First-principles data

1. MgAg2SiS4 (I-4): r²SCAN ε_s 7.7
2. Ba2Br6KTl (R3), constrained to the KTlPb2Br6 lattice: r²SCAN calculated min. direct gap 4.472 eV
3. PdSiTi (P-6m2), constrained to the ScPdSi lattice: vdW-DF3-opt1 electronic density of states near the Fermi level (within about 0.4 eV) 0.720 states/eV per atom
4. Y2Te3 (yttrium sesquitelluride) (R-3c): r²SCAN formation energy from the elements -1.67 eV per atom
5. tetragonal rutile stannic oxide: HSE calculated min. direct gap 2.796 eV [expt.: band gap = 3.5 eV (approximate)]
6. low cristobalite (silicon dioxide), uniaxial strain ε = +3% along [001]: HSEsol calculated min. direct gap 7.345 eV [expt.: unstrained SiO2 (P42/mnm): optical gap = 8.75 eV (single crystal, 290 K, optical absorption threshold)]
7. MgPb4S5 (R-3m): r²SCAN CBM effective mass 0.28 m₀
8. ordered AlP0.4As0.4Sb0.2 (R3m), at p = 6 GPa: HSE average volume per atom 21.6 A^3/atom